With GAM, we obtain for ScCoH6 (space group R-3m, rhombohedral) an atomic volume of 7 Å^3/atom.
Calculations on Pb3MgS2Se2 (space group R3m, rhombohedral) with PET-OMat-S (machine-learned potential) yield a min. optical phonon freq. at Γ (imag. as negative) of 35.99 1/cm.
With DFT-r2SCAN, we obtain for BaSe3 (space group P4/mbm) (remark: doubtful) an average electron effective mass of 0.40 m_e.
With DD-r²SCANH, we obtain for KTaO3 (space group R-3) a calculated band gap of 7.7 eV. As measured, KTaO3 (Pm-3m) has a band gap of 3.4 eV.
With LAK, we obtain for wurtzite InAs ([0001] axis strained uniaxially by +1.6%) a calculated lowest direct band-gap energy E_dir of 0.154 eV. In the lab, InAs (wurtzite, P63mc) shows a band gap of 0.44 eV (nanostructure, 300 K, polarized photocurrent spectroscopy).
Calculations on TiRuCu4 (space group F-43m, cubic) with DFT-r2SCAN yield an electron-phonon resistivity at 300 K of 80 μΩ·cm.
With DFT-r2SCAN, we obtain for La3CoAl3Si2 (space group P-62m) a density of states within about 0.2 eV of the Fermi energy of 0.371 states/eV per atom.
Calculations on ScNb2Zn (space group P4/mmm) with DFT-r2SCAN yield a min. optical phonon freq. at Γ (imag. as negative) of 140.1 1/cm.
With DFT-HSE06, we obtain for ordered Ba0.75Ca0.25Se (space group Cmmm, orthorhombic) an atomic volume of 34 Å^3/atom.
With HISS, we obtain for Ti2PS2 (space group C2/m, monoclinic) a density of states within about 0.4 eV of the Fermi energy of 0.302 states/eV per atom.
With DFT-r2SCAN, we obtain for 3R beta-CuCNS a second-order elastic constant C33 of 229.2 GPa, a second-order elastic constant C44 of 8.07 GPa, a Poisson's ratio (Voigt–Reuss–Hill average) of 0.360, a speed of sound (longitudinal, polycrystalline) of 5.013 km/s, an aggregate shear-wave velocity VS of 2.347 km/s and a θD from the mean sound velocity of 306.3 K.
Calculations on Cu2InGaS4 (space group I-4, tetragonal) with DFT-HSE06 yield a min. optical phonon freq. at Γ (imag. as negative) of 74.72 1/cm.
With DFT-r2SCAN, we obtain for TaW2C2 (space group Immm, orthorhombic) an atomic volume of 12 Å^3/atom.
Calculations on NaRuF6 (space group R-3, rhombohedral) with DFT (LDA) yield a maximum local spin moment of 2.058 Bohr magnetons.
With PBEsol+D3, we obtain for RbInO2 (space group R-3m, rhombohedral) a Voigt–Reuss–Hill shear modulus of 50.92 GPa, a polycrystalline Young's modulus (Hill) of 129.9 GPa, a second-order elastic constant C11 of 176.7 GPa, a second-order elastic constant C12 of 68.71 GPa and a second-order elastic constant C13 of 50.34 GPa.
With DFT-r2SCAN, we obtain for NiCu2Sn (space group P4/mmm, tetragonal) an atomic volume of 13 Å^3/atom. As measured, NiCu2Sn (Fm-3m) has a volume of 13.26 Å³/atom (diffraction).
Calculations on Cd3GeI8 (space group R-3m, rhombohedral) ((0001)-plane biaxial strain: +1%) with rVV10 yield an atomic volume of 37 Å^3/atom.
Calculations on Rb2NbF4 (space group Fmmm, orthorhombic) with WC (remark: doubtful: it includes the strain energy of another functional's geometry) yield an E_f of -2.5 eV atom⁻¹.
With DFT-HSE06, we obtain for TaNbTi2C2 (space group P3m1, trigonal) a density of states within about 0.2 eV of the Fermi energy of 0.787 states/eV per atom.
With DFT (LDA), we obtain for Se (space group Cmme, orthorhombic) a calculated lowest direct band-gap energy E_dir of 0.241 eV. In experiments on Se (P3221), the smallest direct gap is 1.95 eV (at an unstated temperature).
Calculations on In3AuP4 (space group I-42m, tetragonal) with r²SCAN+SOC yield an E_f of -0.1 eV atom⁻¹.
With rVV10, we obtain for Hf2GeS4Se2 (space group Cm, monoclinic) (uniaxial strain ∥ [010]: -1.5%, transverse dimensions constant) (remark: without LO-TO splitting) a maximum zone-center phonon frequency (no LO-TO splitting) of 345 1/cm.
With MS-B86bl, we obtain for L12 Fe3Pt (space group Pm-3m, cubic) an E_f of -0.1 eV atom⁻¹.
With SCAN+rVV10, we obtain for SnSTe (space group C2/m, monoclinic) a density of states within about 0.2 eV of the Fermi energy of 0.174 states/eV per atom.
Calculations on MgCd2S3 (space group P-3m1) with DFT-r2SCAN yield a calculated band gap of 1.4 eV.
Calculations on Co3MoN4 (space group Pmn21, orthorhombic) with DFT-PBEsol yield a calculated band gap of 0.0 eV.
With DFT (LDA), we obtain for IrNiSn4 (space group P4/mmm, tetragonal) (constrained to the CoNiSn4 lattice) a density of states within about 0.2 eV of the Fermi energy of 0.310 states/eV per atom.
Calculations on MgCd4Hg3Se8 (space group P3m1, trigonal) (constrained to the MgCd4Hg3S8 lattice) with DFT-HSE06 yield a calculated lowest direct band-gap energy E_dir of 0.997 eV.
With PBEsol+DMFT, we obtain for K3NbS4 (space group I-43m, cubic) a largest long-lived d-shell local moment in the paramagnetic state of 0.078 Bohr magnetons and a maximum instantaneous local moment of a d shell of 1.644 Bohr magnetons.
Calculations on MgHfIrZn (space group F-43m) with DFT-r2SCAN yield an electron-phonon resistivity at 300 K of 27 μΩ·cm.
With r²SCAN+D3(BJ), we obtain for K2NaLiSSe (space group Pmm2, orthorhombic) ((100) in-plane biaxial strain of +1%, no out-of-plane cell relaxation) a min. optical phonon freq. at Γ (imag. as negative) of 78.32 1/cm, an orientationally averaged electronic relative permittivity εr,∞ of 3.463 and a static refractive index n(0) averaged over directions of 1.861.
Calculations on BaAg2HfSe4 (space group I222, orthorhombic) with PET-OMat-S+D3(BJ) (machine-learned potential) yield an E_f of -1.0 eV atom⁻¹.